{"formula": "delafossite PdCoO2", "sg": "R-3m", "case": "+2.4% biaxial strain in the (0001) plane", "xc": "HSE", "calculated band gap [eV]": 0.00, "lab value": "unstrained PdCoO2 (R-3m): band gap = 0 eV (a metal, no gap)"}
{"formula": "MgHgS2", "sg": "R-3m", "case": "+1% biaxial strain in the (0001) plane, other dimensions held", "xc": "HSE", "calculated band gap [eV]": 2.59}
{"formula": "Ga2AlP3", "sg": "I-4m2", "case": "at 6 GPa", "xc": "r²SCAN", "calculated band gap [eV]": 1.78}
{"formula": "KRb3Cl4F4", "sg": "Amm2", "case": "+1.8% shear strain between [001] and [100]", "xc": "vdW-DF-C09", "calculated band gap [eV]": 2.66}
{"formula": "Al2B4AsP5", "sg": "Cm", "xc": "r²SCAN", "calculated band gap [eV]": 0.60}
{"formula": "lunar caustic", "sg": "R-3c", "xc": "HSEsol", "calculated band gap [eV]": 3.44}
{"formula": "Cu2GaAlS4", "sg": "I-4", "xc": "r2SCAN+D3(BJ)", "calculated band gap [eV]": 1.68}
{"formula": "idealized high-cristobalite gallium(III) phosphate", "xc": "r2SCANh+SOC", "calculated band gap [eV]": 6.20, "lab value": "GaPO4 (P3121): band gap = 7.1 eV"}
{"formula": "AlB3As4", "sg": "Cm", "xc": "optB86b-vdW", "calculated band gap [eV]": 0.53}
{"formula": "TaCr2", "sg": "Fd-3m", "case": "+0.75% biaxial strain in the (111) plane", "xc": "PBEsol+DMFT", "calculated band gap [eV]": 0.00}
{"formula": "NbMo2In9", "sg": "Fmmm", "xc": "TASK", "calculated band gap [eV]": 0.00}
{"formula": "BeGeN2", "sg": "I-42d", "case": "+1.6% biaxial strain in the (001) plane", "xc": "HSE03", "calculated band gap [eV]": 4.10, "lab value": "unstrained BeGeN2 (Pmc21): band gap = 4.9 eV (powder, diffuse reflectance)"}
{"formula": "Mg2GeO4", "sg": "Cmc21", "case": "on the lattice of Mg2SiO4", "xc": "r2SCAN+D3(BJ)", "calculated band gap [eV]": 4.96, "lab value": "Mg2GeO4 (spinel, Fd-3m): optical gap = 5.1 eV (film, spectroscopic ellipsometry)"}
{"formula": "SrCaPt2Mg", "sg": "Imm2", "case": "on the lattice of SrCaPt2Ga", "xc": "HISS+SOC", "calculated band gap [eV]": 0.00}
{"formula": "Cd5MgSTe5", "sg": "P3m1", "xc": "HSE", "calculated band gap [eV]": 1.32}
{"formula": "Hf3TaCN3", "sg": "P3m1", "xc": "TPSS", "calculated band gap [eV]": 0.00}